Computed values

Compound & Symmetry & experiment & Functional & Result \\
\hline
BaPtAs & P63/mmc & - & PBEsol & phonon-limited resistivity at 300 K along the best direction 49.18 μΩ cm; ratio of the highest to the lowest resistivity by direction 13.54; phonon-limited resistivity at 77 K by Ziman's formula 15.69 μΩ cm; rise of the phonon-limited resistivity with temperature at 300 K 0.34 % per K; Drude lifetime of the electrons at 300 K 3.5 fs; plasma energy in PBEsol 4.43 eV \\
Ti2B2O & R-3m, #166 & - & PBEsol & phonon-limited resistivity at 300 K along the best direction 12.19 μΩ cm; ratio of the highest to the lowest resistivity by direction 2.02; phonon-limited resistivity at 77 K by Ziman's formula 0.64 μΩ cm; rise of the phonon-limited resistivity with temperature at 300 K 0.46 % per K; Drude lifetime of the electrons at 300 K 17.0 fs; plasma energy in PBEsol 4.43 eV \\
RhZr2N2 & I4/mmm, #139 & - & PBEsol & phonon-limited resistivity at 300 K along the best direction 10.92 μΩ cm; ratio of the highest to the lowest resistivity by direction 5.87; phonon-limited resistivity at 77 K by Ziman's formula 1.76 μΩ cm; rise of the phonon-limited resistivity with temperature at 300 K 0.41 % per K; Drude lifetime of the electrons at 300 K 11.8 fs; plasma energy in PBEsol 5.24 eV \\
BaCd & Pm-3m, #221 & - & PBEsol & phonon-limited resistivity at 300 K along the best direction 22.99 μΩ cm; ratio of the highest to the lowest resistivity by direction 1.00; resistivity at 300 K of a square wire 8 nm wide 34.2 μΩ cm \\
CaCu2Si2 & I4/mmm, #139 & - & r2SCAN & phonon-limited resistivity at 300 K along the best direction 6.87 μΩ cm; ratio of the highest to the lowest resistivity by direction 1.41; phonon-limited resistivity at 77 K by Ziman's formula in r2SCAN 1.03 μΩ cm; rise of the phonon-limited resistivity with temperature at 300 K in r2SCAN 0.393 % per K; Drude lifetime of the electrons at 300 K in r2SCAN 16.2 fs; plasma energy in r2SCAN 5.95 eV \\
LiMgPd2 & Fm-3m & - & PBEsol & phonon-limited resistivity at 300 K along the best direction 3.09 μΩ cm; ratio of the highest to the lowest resistivity by direction 1.00; phonon-limited resistivity at 77 K by Ziman's formula 0.53 μΩ cm; rise of the phonon-limited resistivity with temperature at 300 K 0.37 % per K; Drude lifetime of the electrons at 300 K 37.6 fs; plasma energy in PBEsol 6.48 eV \\
ScTaC2 & R-3m & - & PBEsol & phonon-limited resistivity at 300 K along the best direction 15.60 μΩ cm; ratio of the highest to the lowest resistivity by direction 1.05; resistivity at 300 K of a square wire 8 nm wide 46.8 μΩ cm \\
AlTi2N3 & I4/mmm, #139 & - & PBEsol & phonon-limited resistivity at 300 K along the best direction 12.52 μΩ cm; ratio of the highest to the lowest resistivity by direction 5.36; phonon-limited resistivity at 77 K by Ziman's formula 0.92 μΩ cm; rise of the phonon-limited resistivity with temperature at 300 K 0.46 % per K; Drude lifetime of the electrons at 300 K 8.6 fs; plasma energy in PBEsol 5.77 eV \\
γ-TiCu & - & - & PBEsol & phonon-limited resistivity at 300 K along the best direction 15.03 μΩ cm; ratio of the highest to the lowest resistivity by direction 1.31; phonon-limited resistivity at 77 K by Ziman's formula 2.05 μΩ cm; rise of the phonon-limited resistivity with temperature at 300 K 0.38 % per K; Drude lifetime of the electrons at 300 K 15.2 fs; plasma energy in PBEsol 4.44 eV \\
BaPdSb & P-6m2 & - & PBEsol & phonon-limited resistivity at 300 K along the best direction 24.17 μΩ cm; ratio of the highest to the lowest resistivity by direction 11.08; phonon-limited resistivity at 77 K by Ziman's formula 7.61 μΩ cm; rise of the phonon-limited resistivity with temperature at 300 K 0.34 % per K; Drude lifetime of the electrons at 300 K 8.3 fs; plasma energy in PBEsol 4.13 eV \\
NaLiNi2Ge2 & P4mm & - & PBEsol & phonon-limited resistivity at 300 K along the best direction 27.61 μΩ cm; ratio of the highest to the lowest resistivity by direction 22.59; resistivity at 300 K of a square wire 8 nm wide 37.1 μΩ cm \\
Th3CdN & Pm-3m & - & PBEsol & phonon-limited resistivity at 300 K along the best direction 17.33 μΩ cm; ratio of the highest to the lowest resistivity by direction 1.00; phonon-limited resistivity at 77 K by Ziman's formula 3.49 μΩ cm; rise of the phonon-limited resistivity with temperature at 300 K 0.36 % per K; Drude lifetime of the electrons at 300 K 9.1 fs; plasma energy in PBEsol 5.56 eV \\
Ca2N & R-3m, #166 & - & r2SCAN & phonon-limited resistivity at 300 K along the best direction 6.68 μΩ cm \\
ZrSiS & P4/nmm, #129 & - & r2SCAN & phonon-limited resistivity at 300 K along the best direction 13.76 μΩ cm \\
Ni3CdInS2 & R-3m, #166 & - & PBEsol & phonon-limited resistivity at 300 K along the best direction 19.25 μΩ cm; ratio of the highest to the lowest resistivity by direction 1.57; phonon-limited resistivity at 77 K by Ziman's formula 3.41 μΩ cm; rise of the phonon-limited resistivity with temperature at 300 K 0.37 % per K; Drude lifetime of the electrons at 300 K 18.9 fs; plasma energy in PBEsol 3.44 eV \\
Ir2FeGa & Fm-3m & - & PBEsol & phonon-limited resistivity at 300 K along the best direction 7.21 μΩ cm; mean spin polarisation of a current that phonons alone scatter 95 %; size of the mean spin polarisation of a current that phonons alone scatter 95 %; largest spin polarisation along any direction of a current that phonons alone scatter 95 % \\
Li3Pt3H4 & Pmmm & - & r2SCAN & phonon-limited resistivity at 300 K along the best direction 1.79 μΩ cm; ratio of the highest to the lowest resistivity by direction 5.36; phonon-limited resistivity at 77 K by Ziman's formula in r2SCAN 0.36 μΩ cm; rise of the phonon-limited resistivity with temperature at 300 K in r2SCAN 0.53 % per K; Drude lifetime of the electrons at 300 K in r2SCAN 24.6 fs; plasma energy in r2SCAN 7.69 eV \\
NiPtGe & P4/nmm & - & PBEsol & phonon-limited resistivity at 300 K along the best direction 10.93 μΩ cm; ratio of the highest to the lowest resistivity by direction 1.35; phonon-limited resistivity at 77 K by Ziman's formula 2.42 μΩ cm; rise of the phonon-limited resistivity with temperature at 300 K 0.35 % per K; Drude lifetime of the electrons at 300 K 33.9 fs; plasma energy in PBEsol 3.48 eV \\
Pt2TlSb & P-6m2, #187 & - & r2SCAN & phonon-limited resistivity at 300 K along the best direction 9.14 μΩ cm; ratio of the highest to the lowest resistivity by direction 2.93; phonon-limited resistivity at 77 K by Ziman's formula in r2SCAN 2.49 μΩ cm; rise of the phonon-limited resistivity with temperature at 300 K in r2SCAN 0.343 % per K; Drude lifetime of the electrons at 300 K in r2SCAN 9.2 fs; plasma energy in r2SCAN 6.73 eV \\
CuS & P-3m1, #164 & CuS (P63/mmc): plasma energy = 4.5 eV (nanostructure, Drude fit) & PBEsol & phonon-limited resistivity at 300 K along the best direction 25.15 μΩ cm; ratio of the highest to the lowest resistivity by direction 1.85; phonon-limited resistivity at 77 K by Ziman's formula 5.03 μΩ cm; rise of the phonon-limited resistivity with temperature at 300 K 0.37 % per K; Drude lifetime of the electrons at 300 K 11.8 fs; plasma energy in PBEsol 3.73 eV \\
CsCl-type NiAl & - & - & PBEsol & phonon-limited resistivity at 300 K along the best direction 5.55 μΩ cm; ratio of the highest to the lowest resistivity by direction 1.00; phonon-limited resistivity at 77 K by Ziman's formula 0.79 μΩ cm; rise of the phonon-limited resistivity with temperature at 300 K 0.37 % per K; Drude lifetime of the electrons at 300 K 16.9 fs; plasma energy in PBEsol 7.23 eV \\
Pt4SiH2 & P4/mmm, #123 & - & PBEsol & phonon-limited resistivity at 300 K along the best direction 3.81 μΩ cm; ratio of the highest to the lowest resistivity by direction 1.62; phonon-limited resistivity at 77 K by Ziman's formula 0.63 μΩ cm; rise of the phonon-limited resistivity with temperature at 300 K 0.473 % per K; Drude lifetime of the electrons at 300 K 16.4 fs; plasma energy in PBEsol 7.64 eV \\
YScAs2 & P4/mmm & - & PBEsol & phonon-limited resistivity at 300 K along the best direction 20.26 μΩ cm; ratio of the highest to the lowest resistivity by direction 1.26; phonon-limited resistivity at 77 K by Ziman's formula 2.88 μΩ cm; rise of the phonon-limited resistivity with temperature at 300 K 0.38 % per K; Drude lifetime of the electrons at 300 K 32.6 fs; plasma energy in PBEsol 2.53 eV \\
Ca2Pd2Cd & Immm, #71 & - & PBEsol & phonon-limited resistivity at 300 K along the best direction 5.57 μΩ cm; ratio of the highest to the lowest resistivity by direction 1.73; phonon-limited resistivity at 77 K by Ziman's formula 1.47 μΩ cm; rise of the phonon-limited resistivity with temperature at 300 K 0.35 % per K; Drude lifetime of the electrons at 300 K 24.4 fs; plasma energy in PBEsol 5.11 eV \\
Sr2GeTe & Cmcm & - & r2SCAN & phonon-limited resistivity at 300 K along the best direction 37.85 μΩ cm; ratio of the highest to the lowest resistivity by direction 136.06; phonon-limited resistivity at 77 K by Ziman's formula in r2SCAN 14.01 μΩ cm; rise of the phonon-limited resistivity with temperature at 300 K in r2SCAN 0.35 % per K; Drude lifetime of the electrons at 300 K in r2SCAN 18.9 fs; plasma energy in r2SCAN 1.86 eV \\
Pd2CdZn & P4/mmm, #123 & - & PBEsol & phonon-limited resistivity at 300 K along the best direction 2.42 μΩ cm; ratio of the highest to the lowest resistivity by direction 1.76; phonon-limited resistivity at 77 K by Ziman's formula 0.62 μΩ cm; rise of the phonon-limited resistivity with temperature at 300 K 0.35 % per K; Drude lifetime of the electrons at 300 K 29.6 fs; plasma energy in PBEsol 6.97 eV \\
PtTe & R-3m, #166 & - & PBEsol & phonon-limited resistivity at 300 K along the best direction 19.80 μΩ cm; ratio of the highest to the lowest resistivity by direction 3.47; phonon-limited resistivity at 77 K by Ziman's formula 5.61 μΩ cm; rise of the phonon-limited resistivity with temperature at 300 K 0.343 % per K; Drude lifetime of the electrons at 300 K 8.2 fs; plasma energy in PBEsol 4.79 eV \\
Ba2Pt & R-3m, #166 & - & PBEsol & phonon-limited resistivity at 300 K along the best direction 21.32 μΩ cm; ratio of the highest to the lowest resistivity by direction 1.22; phonon-limited resistivity at 77 K by Ziman's formula 5.22 μΩ cm; rise of the phonon-limited resistivity with temperature at 300 K 0.34 % per K; Drude lifetime of the electrons at 300 K 31.9 fs; plasma energy in PBEsol 2.60 eV \\
SrLaOs2N4 & I4/mmm, #139 & - & PBEsol & phonon-limited resistivity at 300 K along the best direction 6.64 μΩ cm; ratio of the highest to the lowest resistivity by direction 5.44; phonon-limited resistivity at 77 K by Ziman's formula 1.21 μΩ cm; rise of the phonon-limited resistivity with temperature at 300 K 0.424 % per K; Drude lifetime of the electrons at 300 K 15.5 fs; plasma energy in PBEsol 5.88 eV \\
Pd5ZnSe & P4/mmm, #123 & - & PBEsol & phonon-limited resistivity at 300 K along the best direction 18.70 μΩ cm; ratio of the highest to the lowest resistivity by direction 1.66; phonon-limited resistivity at 77 K by Ziman's formula 5.01 μΩ cm; rise of the phonon-limited resistivity with temperature at 300 K 0.35 % per K; Drude lifetime of the electrons at 300 K 22.8 fs; plasma energy in PBEsol 2.91 eV \\
Ti3SnC2 & R3m, #160 & - & PBEsol & phonon-limited resistivity at 300 K along the best direction 9.24 μΩ cm; ratio of the highest to the lowest resistivity by direction 1.81; phonon-limited resistivity at 77 K by Ziman's formula 0.89 μΩ cm; rise of the phonon-limited resistivity with temperature at 300 K 0.45 % per K; Drude lifetime of the electrons at 300 K 29.1 fs; plasma energy in PBEsol 3.94 eV \\
AuCu3-type ScIn3 & Pm-3m & - & r2SCAN & phonon-limited resistivity at 300 K along the best direction 15.17 μΩ cm; ratio of the highest to the lowest resistivity by direction 1.00; phonon-limited resistivity at 77 K by Ziman's formula in r2SCAN 2.77 μΩ cm; rise of the phonon-limited resistivity with temperature at 300 K in r2SCAN 0.35 % per K; Drude lifetime of the electrons at 300 K in r2SCAN 8.2 fs; plasma energy in r2SCAN 6.27 eV \\